Calculated properties

At the r²SCAN level, Ag2CuMg in I4/mmm, #139 shows a lowest zone-center optical phonon frequency (negative if imaginary) of 89.53 cm-1.
At the HSE06 level, Ti2HgI4 in C2/m (remark: doubtful) shows a computed band gap of 0.4 eV.
According to r²SCAN, NiCu2Sn2 in P-6m2 has a lowest zone-center optical phonon frequency (negative if imaginary) of 86.30 cm-1.
At the DD-PBE0 level, CdPb2Se4Sn in R3m, #160 (uniaxial strain ε = -1.6% along [0001]) shows a computed band gap of 0.4 eV.
According to EAM (force field), Fe2Pt3Ni in C2/m has an atomic volume of 13 A^3/atom.
According to r²SCAN, GdSnAl3 in I4mm (on the lattice of GdGaAl3) has a DOS within ~0.2 eV of E_F of 0.399 states/eV per atom, a spin polarisation of the electronic states near the Fermi level of 17.50 % and a maximum local spin moment of 7.170 Bohr magnetons.
At the r²SCAN level, HfSi2Ta2Zr in Fmm2, #42 shows an atomic volume of 17 A^3/atom.
At the WC level, RbS2Y in P63/mmc, #194 (+2.25% equibiaxial strain in (10-10)) shows an atomic volume of 27 A^3/atom. Experimentally, unstrained RbS2Y (R-3m) has a volume of 26.95 Å³/atom (302 K, diffraction).